Simulation summary

Experiment gives TiO2 (P42/mnm) a volume of 10.39 Å³/atom (300 K, diffraction). When rutile (titania) is calculated with PET-MAD-S 1.6 (machine-learned potential), the volume is 10.4 Å³/atom. When orthorhombic MgSnO2 (space group Imma, #74) (at 8 GPa) is calculated with DFT-LDA, the theoretical band gap is 0.83 eV. When orthorhombic W2C (tungsten semicarbide) (space group Pbcn, #60) is calculated with GGA-PBEsol, the density of states within about 0.4 eV of the Fermi level is 0.474 states/eV per atom. Measurements on unstrained Li3Bi (Fm-3m) find a = 6.708 Å (powder, X-ray diffraction). Measurements on unstrained Li3Bi (cubic, Fm-3m) find a density of 5.03 g/cm³ (X-ray). When cubic Li3Bi (space group Fm-3m) (-1.5% uniaxial strain along [111]) is calculated with GGA-PBEsol, the lattice constant a is 6.613 Å, the density is 5.280 g/cm³, the mean distance to the nearest neighbour is 2.834 Å, the shortest distance from Li to its first shell of neighbours is 2.833 Å, the longest distance from Li to its first shell of neighbours is 2.873 Å and the mean transverse strain is 0.014 %. We ran GLLB-SC on rhombohedral ordered AlIn0.5Ga0.5O3 (space group R3, #146) (+1.6% uniaxial strain along [11-20]) (remark: doubtful) and found that its hole mass (harmonic mean over directions) is 2.120 m_e. When rhombohedral ordered Ba0.5Sr0.5O (space group R-3m, #166) (R-3m order) is calculated with SevenNet-0 (machine-learned potential), the volume is 19.8 Å³/atom. Experiment gives TaRu (P4/mmm) a Young's modulus of 250 GPa (L1_0). We ran GGA-PBEsol on tetragonal TaRu and found that its density of states within about 0.2 eV of the Fermi level is 0.975 states/eV per atom, its mean Fermi velocity is 4.968 10⁵ m/s, its shear modulus (Hill average) is 77.97 GPa, its Young's modulus (Hill average) is 213.6 GPa, its elastic constant C11 is 413.4 GPa and its elastic constant C12 is 195.3 GPa. When PbSi5N8 (space group F-43m) is calculated with revPBE, the mean electron effective mass is 0.23 m_e. When orthorhombic HfVMn (space group Imma, #74) is calculated with GGA-PBE, the density of states within about 0.2 eV of the Fermi level is 0.664 states/eV per atom. We ran GGA-PBEsol on a nanosheet of BiSbSe3 (remark: doubtful) and found that its ionization energy is 5.68 eV. When MnFePdNi (space group P3m1) is calculated with r²SCAN (remark: doubtful: it includes the strain energy of another functional's geometry), the formation energy is 0.41 eV/atom. We ran PET-OMat-S (machine-learned potential) on monoclinic ordered MnS0.5Se0.5 (space group C2/m, #12) and found that its volume is 17.6 Å³/atom.